DFT results

formula & space group & case & experimental value & functional & remark & result \\
\hline
Ca3 Zn4 & C2/m, monoclinic & In_Zn (8-fold site), 1 in 20 & - & PBEsol & - & substitution energy -0.45 eV \\
La2RhAu3Zn4 & P-4m2 & neutral Zn vacancy (site 1 of 3), 30-atom cell, from the pure elements & - & PBEsol & - & formation enthalpy 1.04 eV \\
C2 Fe4 Ga1 Zn1 & P-6m2, hexagonal & neutral Fe_Zn, 32-atom cell & - & PBEsol+DMFT & - & largest lasting magnetic moment of any d shell in the paramagnetic regime 2.658 μB; largest instantaneous d-shell magnetic moment 2.825 μB \\
Hf1 S3 Se3 Sn2 & R3, rhombohedral & 2D slab, 2 layers & - & HSE06+D3 & - & calculated electronic band gap 1.10 eV \\
Hg1 Pb2 S3 & C2/m, monoclinic & (100) face, 18.0 Å film & - & HSE06 & - & calculated Eg (direct) 1.608 eV \\
Au4SnGeSb2 & Imma & - & - & r²SCAN-L & - & DOS near EF (about ±0.4 eV) 0.423 states/eV per atom \\
Ni3AuInBi & P3m1 & (11-20) surface, 4.4 Å film & - & HSE06 & - & calculated electronic band gap 0.00 eV \\
Ni3 Pd1 & C2/m, monoclinic & (010) face, 5.2 Å film & - & HSE06 & doubtful: it includes the strain energy of another functional's geometry & γ_surf 1.73 J/m2 \\
Ba2LuBiO6 & C2/m & Ge substituting for Bi, 1 in 4 & - & PBEsol & - & M_tot per cell 1 μB; largest local spin magnetic moment μ_spin 0.128 μB \\
Ca1 Co2 Ge1 Si1 & I4mm, tetragonal & In_Ge, 11.1% In & - & r²SCAN & - & DOS near EF (about ±0.4 eV) 0.449 states/eV per atom \\
Fe5 Ni1 Pt2 & Pbam, orthorhombic & neutral V_Ni, 32-atom cell & - & BEEF-vdW & - & DOS near EF (about ±0.4 eV) 0.905 states/eV per atom; degree of spin polarisation around EF -53.25 %; M_tot per cell 60.33 μB; largest local spin magnetic moment μ_spin 2.825 μB \\
Ca1 Mg3 & P6_3/mmc, hexagonal & (10-10) face, 11.7 Å film & - & r²SCAN & - & nearest-neighbor distance averaged over all atoms 3.197 angstrom; distance between the top and bottom atomic planes of the slab 10.11 angstrom; minimum interatomic distance 3.096 angstrom \\
HfCoGe & P-62m & - & - & PBEsol & - & formation energy from the elements -0.70 eV per atom \\
I6 Lu1 Sb1 & C2, monoclinic & - & - & r²SCAN+D4 & - & CBM effective mass 1.15 m_e \\
Ag2CdSiS4 & Pmn21 & Ge substituting for Si, 1 in 4 & undoped Ag2CdSiS4 (Pmn21): band gap 2.56 eV (powder, diffuse reflectance) & HSE06 & - & calculated maximum gap around the Fermi energy 2.105 eV; calculated highest occupied to lowest unoccupied eigenvalue gap 2.105 eV \\
Mo5 N8 V3 & P2/m, monoclinic & neutral Vac_Mo (site 1 of 4), 32-atom cell & - & PBEsol & - & DOS near EF (about ±0.4 eV) 0.440 states/eV per atom \\
In2 Pd1 Zr1 & P4/mmm, tetragonal & (110) face, 6.8 Å film & - & PBEsol & doubtful & DOS near EF (about ±0.2 eV) 0.719 states/eV per atom \\
chalcopyrite CdSiAs2 & I-42d, tetragonal & Re_Si, 1 in 8 & - & PBEsol & - & lattice constant a 5.887 angstrom; c 11.02 angstrom; average bond length at the dopant site (4 nearest neighbors) 2.362 angstrom; per-atom volume change ΔV/V0 0.489 % \\
Ag7 In3 & C2/m, monoclinic & (100) face, 14.6 Å film & - & WC & doubtful & DOS near EF (about ±0.2 eV) 0.353 states/eV per atom \\
Cu2 S1 Sn1 Te2 & Cc, monoclinic & - & - & SevenNet-0 (machine-learned potential) & - & formation energy from the elements -0.21 eV per atom \\
ScTiNi2 & P4/mmm & (110) surface, 8.5 Å film & - & BEEF-vdW & - & DOS near EF (about ±0.2 eV) 0.916 states/eV per atom \\
FeCoSi & P-62m & (10-10) surface, 10.1 Å film & - & r²SCAN & - & net spin moment 1.20 μB per atom \\
Ag5 Pt7 & Pmm2, orthorhombic & Zn_Pt (site 1 of 5), 1 in 21 & - & HISS & - & DOS near EF (about ±0.4 eV) 0.400 states/eV per atom \\
Cd4Zn4Te3S5 & Cm & - & - & PBEsol+D3(BJ) & doubtful: it includes the strain energy of another functional's geometry & energy of mixing ΔE_mix (reference states: CdZnTe2 and CdZnS2, both in space group P3m1) 28.98 meV atom⁻¹ \\
Hf3S4SeTe & Cm & sheet, 2 layers & - & r²SCAN+D3(BJ)-ATM & - & calculated electronic band gap 0.43 eV \\
As2 Cr1 Mo1 & Pmc2_1, orthorhombic & (010) face, 12.5 Å film & - & v2-sregTM & - & E_vac − EF 3.50 eV \\
Mg3Cd4S4Se3 & P1 & neutral S vacancy (next to 1 Cd and 3 Mg), 28-atom cell, from the pure elements & - & r²SCAN & - & formation enthalpy 4.00 eV \\
Ag1 Ni2 Si1 & - & (110) thin film, about 8 Å thick (on the ordered crystal's own axes), with Au for the outermost Ag & - & r²SCAN & - & E_vac − EF 4.82 eV \\
MgCu2SiS4 & Pmn21 & Te substituting for Mg, 1 in 4 & undoped MgCu2SiS4 (Pmn21): band gap 3.2 eV (powder, UV/Vis/NIR diffuse reflectance) & DD-RSH-CAM & - & calculated maximum gap around the Fermi energy 2.472 eV; calculated highest occupied to lowest unoccupied eigenvalue gap 2.472 eV \\
Nb5Mo7Pt2Al2 & Pm & neutral Al vacancy (next to 7 Mo and 5 Nb), 32-atom cell & - & r²SCAN+SOC & - & DOS near EF (about ±0.4 eV) 0.916 states/eV per atom \\
S1 Se1 Zr2 & Imma, orthorhombic & - & - & SOGGA & - & formation energy from the elements -1.45 eV per atom \\
BaMg2MnSe4 & Cmcm & - & - & HSE03 & - & calculated maximum gap around the Fermi energy 2.355 eV; calculated highest occupied to lowest unoccupied eigenvalue gap 2.355 eV; largest local spin magnetic moment μ_spin 4.376 μB \\